{"formula": "YGa3N4", "sg": "I-42m", "xc": "DFT (r2SCAN)", "remark": "without LO-TO splitting", "ω_max(Γ) [cm^-1]": 645}
{"formula": "ordered FrCs0.5K1.5Br3", "sg": "#12", "xc": "PET-MAD-S 1.6 (machine-learned potential)", "incompressibility [GPa]": 12}
{"formula": "Ba2CuO2F2", "sg": "I4/mmm", "case": "+3.6% shear strain between [110] and [001]", "xc": "TM", "calculated Eg [eV]": 0.00}
{"formula": "ScAgW2O8", "sg": "#119", "case": "at 7.5 GPa", "xc": "DFT-PBEsol", "remark": "without LO-TO splitting", "ω_max(Γ) [cm^-1]": 994}
{"formula": "TaIrSi", "sg": "#216", "xc": "DFT-PBEsol", "remark": "without LO-TO splitting", "ω_max(Γ) [cm^-1]": 289}
{"formula": "Mg2Zn2HfSnO8", "sg": "C2/m", "xc": "r2SCAN+rVV10", "formation energy [eV per atom]": -2.55}
{"formula": "InAl2Te3", "sg": "C2/m", "xc": "DD-r2SCANH", "calculated min. direct gap [eV]": 2.438}
{"formula": "YTiAg4", "sg": "Cmmm", "xc": "DFT-PBEsol", "magnetization M [μ_B/atom]": 0.11}
{"formula": "ordered Ga0.375Al0.625As", "sg": "#160", "xc": "DFT (r2SCAN)", "density [g/cc]": 4.287, "average nearest-neighbor distance [Å]": 2.456, "cell length a [Å]": 4.013, "c-axis length [Å]": 78.61, "average As-site bond length (4 nearest neighbors) [Å]": 2.457}
{"formula": "Cs2SiAs2", "sg": "#72", "xc": "PET-OMAD-S+D3(BJ) (machine-learned potential)", "mean atomic volume [A^3/atom]": 32.2, "observed": "volume = 35.06 Å³/atom (diffraction)"}
{"formula": "TaNbSi3C5", "sg": "#156", "xc": "DFT-PBEsol", "remark": "without LO-TO splitting", "ω_max(Γ) [cm^-1]": 788}
{"formula": "CsIrSe2", "sg": "#160", "xc": "hybrid DFT (HSE06)", "calculated Eg [eV]": 2.02}
{"formula": "MgYNi2Si2", "sg": "#164", "xc": "vdW-DF-C09", "remark": "doubtful: it includes the strain energy of another functional's geometry", "formation energy [eV per atom]": -0.67}
{"formula": "CaNi2Ge2", "sg": "#139", "xc": "WC", "remark": "doubtful: it includes the strain energy of another functional's geometry", "formation energy [eV per atom]": -0.59}
{"formula": "BeHgS2", "sg": "P-4m2", "case": "-1.5% uniaxial strain along [001]", "xc": "vdW-DF3-opt2", "E(ε) − E(0) [meV atom⁻¹]": 0.917, "uniaxial stress σ (positive in tension) [GPa]": -0.960}
{"formula": "Sc2TiO5", "sg": "#36", "xc": "rigid-ion Morse (force field)", "remark": "without LO-TO splitting", "ω_max(Γ) [cm^-1]": 959}
{"formula": "CaCuPtSi2", "sg": "I-4m2", "case": "+2.4% biaxial strain in the (001) plane", "xc": "PET-OMAD-S (machine-learned potential)", "E(ε) − E(0) [meV atom⁻¹]": 7.983, "⟨σ∥⟩ (tension positive) [GPa]": 3.239}
{"formula": "ordered In0.2Ga0.6Al0.2N", "sg": "#160", "case": "biaxially strained by -1.6% in the (0001) plane", "xc": "DFT-PBEsol", "E(ε) − E(0) [meV atom⁻¹]": 7.621, "⟨σ∥⟩ (tension positive) [GPa]": -6.530}
{"formula": "TiPd3", "sg": "#139", "xc": "r2SCAN+SOC", "density of electronic states g(E) within roughly 0.2 eV on either side of the Fermi level [states/eV per atom]": 0.469, "average Fermi velocity [10⁵ m/s]": 3.792}
{"formula": "KSbF6", "sg": "#225", "xc": "hybrid DFT (HSE06)", "formation energy [eV per atom]": -2.66}
{"formula": "AgAu2TeSe3I", "sg": "#8", "case": "keeping the AgAu2TeSe3Br lattice", "xc": "DFT-PBEsol", "calculated min. direct gap [eV]": 0.534}
{"formula": "PbCdSn2Se4", "sg": "#10", "xc": "DFT (r2SCAN)", "formation energy [eV per atom]": -0.52}
{"formula": "LaPdGe2Si", "sg": "#107", "xc": "DFT (r2SCAN)", "ρ(300 K) [μΩ-cm]": 17.5}
{"formula": "Cu2HgSiSeS3", "sg": "#8", "xc": "PET-MAD-S 1.6 (machine-learned potential)", "mean atomic volume [A^3/atom]": 20.0}
{"formula": "LuYO4", "sg": "Cm", "xc": "OFR2", "formation energy [eV per atom]": -3.10}
{"formula": "Co2FePd5", "sg": "#139", "xc": "BEEF-vdW", "density of electronic states g(E) within roughly 0.2 eV on either side of the Fermi level [states/eV per atom]": 1.047, "spin polarization near the Fermi level [%]": -75.76, "highest spin moment of any atom [μB]": 3.260}
{"formula": "Mg2AlNbO6", "sg": "#225", "xc": "DD-RSH-CAM", "median photon energy hν for optical transitions [eV]": 10.36}
{"formula": "SrMg7O8", "sg": "P3m1", "xc": "BEEF-vdW", "elastic stiffness c33 [GPa]": 140.3, "elastic stiffness c44 [GPa]": 46.28, "Poisson's ratio (Voigt–Reuss–Hill average)": 0.322, "polycrystalline longitudinal sound velocity [km s⁻¹]": 7.179, "transverse elastic wave velocity in the polycrystal [km s⁻¹]": 3.680, "Debye temperature ΘD from the average sound velocity [K]": 517.1}
{"formula": "MgCu2HfTe4", "sg": "#121", "case": "biaxially strained by -3% in the (001) plane", "xc": "r2SCAN+D3(BJ)", "mean atomic volume [A^3/atom]": 28.7}
{"formula": "Bi2O2Se", "sg": "#139", "case": "(110) in-plane biaxial strain of +3%, no out-of-plane cell relaxation", "xc": "B1WC", "calculated Eg [eV]": 1.08}
{"formula": "TaTi3Mo4", "sg": "#25", "xc": "DFT-PBEsol", "density of electronic states g(E) within roughly 0.2 eV on either side of the Fermi level [states/eV per atom]": 1.123}
{"formula": "ordered Ga0.75Al0.25P0.25As0.75", "sg": "#160", "case": "at 6 GPa", "xc": "DFT-PBEsol", "calculated min. direct gap [eV]": 1.278}